First-principles data

r2SCAN run on potassium niobium oxide (Amm2), W incorporated on the Nb sublattice (W_Nb), 1 in 6 finished: unit cell dimension a = 3.983 angstrom, lattice parameter b = 5.638 angstrom, c-axis length = 5.641 angstrom, average bond length at the dopant site (6 nearest neighbors) = 1.939 angstrom, change in average atomic volume = -2.674 %
TM run on Ti3Fe2Pd(110) surface (P4/mmm), 10.1 Å film finished: work function φ = 4.38 eV
HSE06 run on Sr3Ag11 (C2/m), Ca incorporated on the Sr sublattice (Ca_Sr) (16-fold site), 1 in 6 finished: density of states within about 0.4 eV of the Fermi energy = 0.300 states/eV per atom
HSE03 run on CaMg5Sn6, (010) film, about 14 Å thick ({110} on the underlying tetragonal axes), with Ag for the outermost Mg (remark: doubtful) finished: density of states within about 0.2 eV of the Fermi energy = 0.333 states/eV per atom
SevenNet-l3i5 (machine-learned potential) run on Ir3Ni7 (C2/m) finished: ΔHf = 0.03 eV per atom
LDA run on In3O4 (I41/amd), Sn incorporated on the In sublattice (Sn_In) (4-fold site), 1 in 12 finished: substitutional energy = 0.19 eV
LDA run on AgCuNiSn(10-10) surface (R-3m), 6.3 Å film finished: density of states within about 0.2 eV of the Fermi energy = 0.549 states/eV per atom
r2SCAN run on KVS2O8 (C2/m), neutral interstitial H (H_i), 36-atom cell finished: total magnetic moment per cell = 7 μ_B, largest local magnetic moment (spin contribution) = 1.935 μ_B
r2SCAN run on Be2Zn3SSe4 (Cm), (010) surface, 3.8 Å film finished: E_surf = 0.33 J/m^2
r²SCAN+rVV10 run on LaGa6Al (P4/mmm) finished: density of states within about 0.4 eV of the Fermi energy = 0.317 states/eV per atom
BEEF-vdW run on Ca6Pt5Au (Immm), neutral O interstitial, 24-atom cell, from the pure elements (remark: doubtful: it includes the strain energy of another functional's geometry) finished: E_form = -2.49 eV
r²SCAN+D3(BJ)-ATM run on ordered Sc0.5Al0.5N (P2/m), Cd incorporated on the Al sublattice (Cd_Al) (site 2 of 2), 1 in 6 (remark: doubtful: the moment doesn't fit the electron count, so bands are partly filled on this k-mesh) finished: total magnetic moment per cell = 0.809 μ_B, largest local magnetic moment (spin contribution) = 0.136 μ_B
HSE06+D3(BJ) run on AsSb2P3 (Cm) finished: theoretical band-gap energy = 0.54 eV
PBEsol run on BeZnTe2 (I-42d) finished: cell volume per atom = 24.8 Å^3/atom
r2SCAN run on SnSi3C2Ge2 (P3m1), neutral vacant Sn site (Va_Sn) (site 2 of 2), 48-atom cell finished: density of states within about 0.4 eV of the Fermi energy = 0.152 states/eV per atom
HSE06 run on hexagonal CsVCl3 (P63/mmc), (10-10) surface, 12.4 Å film (remark: not the ground state) finished: magnetic moment per atom = 0.60 μB/atom
evGW@r²SCAN run on low-pressure magnesium boronitride finished: theoretical widest band gap in the vicinity of the Fermi level = 3.695 eV, theoretical gap between the highest occupied and lowest unoccupied levels = 3.695 eV
MACE-MPA-0 (machine-learned potential) run on Li8Be4SnGe3 (P-43m) finished: ΔHf = -0.19 eV per atom
PBEsol run on Mg2CuAs2O8 (P-1) (remark: doubtful) finished: mh* (harmonic average over directions) = 3.677 m0
PBEsol run on Ir3InB (R-3m) finished: density of states within about 0.4 eV of the Fermi energy = 0.395 states/eV per atom
HSE06 run on SrRhF6(11-20) surface (R-3m), 7.2 Å film finished: magnetic moment per atom = 0.12 μB/atom
OFR2 run on UNi4In (F-43m), Cd substituting for In, 1 in 4 finished: largest local magnetic moment (spin contribution) = 0.738 μ_B
OFR2 run on PdAuSn(110) surface (I4mm), 12.5 Å film finished: theoretical band-gap energy = 0.00 eV
TPSS run on CsH2PO4 (Fdd2) (remark: doubtful) finished: mh* (harmonic average over directions) = 5.223 m0
PBEsol+SOC run on hexagonal lanthanum(III) bromide (P63/m), O incorporated on the Br sublattice (O_Br), 16.7% O finished: total magnetic moment per cell = 0.987 μ_B, largest local magnetic moment (spin contribution) = 0.343 μ_B, max. abs. orbital moment on a single atom = 0.036 μ_B
r2SCAN run on MnCo3Fe6Ni6 (I4mm) finished: density of states within about 0.4 eV of the Fermi energy = 0.824 states/eV per atom, spin polarization near the Fermi level = -65.16 %, largest local magnetic moment (spin contribution) = 3.457 μ_B, formation energy referenced to the P4mm phases of Mn2Fe3Ni3 and Co2Fe3Ni3 = 22.75 meV per atom
optPBE-vdW run on TaNb2WO8 (Imm2) (remark: doubtful: it includes the strain energy of another functional's geometry) finished: ΔHf = -2.37 eV per atom
rev-vdW-DF2 run on Hf2Zr2S5Te3 (P1) finished: density of states within about 0.4 eV of the Fermi energy = 0.209 states/eV per atom
LAK run on γ-CsPbI3 (Pnma), (010) surface, 9.5 Å film finished: electron affinity χ = 2.75 eV
HSE06 run on tellurium(001) surface (Pm-3m), 9.5 Å film finished: work function φ = 4.47 eV; vs measured: Te (P3121): work function = 4.95 eV
N12 run on Mg4Au2Zn (R-3m), neutral vacant Au site (Va_Au), 28-atom cell finished: density of states within about 0.4 eV of the Fermi energy = 0.333 states/eV per atom
EAM (force field) run on Co2AgAl4(11-20) surface (R3m), 5.6 Å film finished: E_surf = 1.26 J/m^2